Calculated properties

NiIn5 [P4/mmm] / DFT-r2SCAN / mean atomic volume 23 Å³ per atom
Mo [Im-3m], -0.75% biaxial strain in the (111) plane / spline MEAM (force field) / mean atomic volume 16 Å³ per atom; vs lab value: unstrained Mo (Im-3m): volume = 15.57 Å³/atom (diffraction)
Fe3WSi2 [P4/mmm], at 6 GPa / DFT-PBEsol / mean atomic volume 11 Å³ per atom
SnSc2 [P4/nmm] / PET-MAD-S 1.6 (machine-learned potential) / mean atomic volume 24 Å³ per atom
C16H10ZnN4O2 [P-1] / r2SCAN+D3(BJ) (remark: doubtful: it relaxed to a cell whose proportions differ from the given one's by over 8%) / mean atomic volume 10 Å³ per atom
CsInZnSe2 [Cmme] / r2SCAN+D4 / mean atomic volume 33 Å³ per atom
A15 V3Si [Pm-3n], -1.5% uniaxial strain along [111] / DFT-r2SCAN / mean atomic volume 13 Å³ per atom; vs lab value: unstrained V3Si (Pm-3n): volume = 13.03 Å³/atom (diffraction)
MoV2S8 [Cmm2] / rev-vdW-DF2 / mean atomic volume 26 Å³ per atom
In4ZrTe4 [P-1] / DFT-r2SCAN / mean atomic volume 33 Å³ per atom
CrNaSe2 [P-3m1], at 1.5 GPa / DFT-HSE06 / mean atomic volume 20 Å³ per atom; vs lab value: CrNaSe2 (R-3m) at ambient pressure: volume = 20.50 Å³/atom (300 K, diffraction)
SiSn [P3m1] / GFN1-xTB (tight binding) / mean atomic volume 27 Å³ per atom
Al2InBSb4 [P-4m2] / PET-OMat-S (machine-learned potential) / mean atomic volume 28 Å³ per atom
Ti4AlN3 [P63/mmc], +3% biaxial strain in the (10-10) plane / optPBE-vdW / mean atomic volume 12 Å³ per atom; vs lab value: unstrained Ti4AlN3 (P63/mmc): volume = 11.33 Å³/atom (diffraction)
WNbAgO6 [P-421m] / DFT-HSE06 / mean atomic volume 13 Å³ per atom
β-tungsten monoboride, +1.6% [010] uniaxial strain / DFT-r2SCAN / mean atomic volume 10 Å³ per atom; vs lab value: unstrained WB (I41/amd): volume = 10.27 Å³/atom (diffraction)
Rb2Cd2PAs [P3m1] / DFT-PBEsol / mean atomic volume 33 Å³ per atom